First-principles data

formula; symmetry; method; mean atomic volume [Å³/atom]; measured
Ba2Sc2O5; C2/m; DFT-r2SCAN; 16.5; -
L12 YIn3; -; DFT-r2SCAN; 24.6; volume = 24.33 Å³/atom (diffraction)
Ge-II; -; r²SCAN+rVV10; 18.4; Ge (Fd-3m): volume = 22.64 Å³/atom (298 K, diffraction)
CuHgTe2; I-42d; DFT-r2SCAN; 29.5; -
rhombohedral Pt3CuAs8; R-3; r²SCAN+rVV10; 17.8; -
tetragonal ZrPd8; I4/mmm; DFT-r2SCAN; 15.4; -
tetragonal NdZnAsO; P4/nmm; r²SCAN+rVV10; 18.2; -
Ga3AlSb4; P-43m; HSE06+D3; 27.8; -
orthorhombic ScHf3N4; Cmmm; DFT-r2SCAN; 11.5; -
V3Cr2; I4/mmm; DFT-r2SCAN; 12.6; -
YBi7Ti16O44; P1; r²SCANh; 12.1; -
cubic V2TcRu; Fm-3m; DFT-r2SCAN; 13.5; -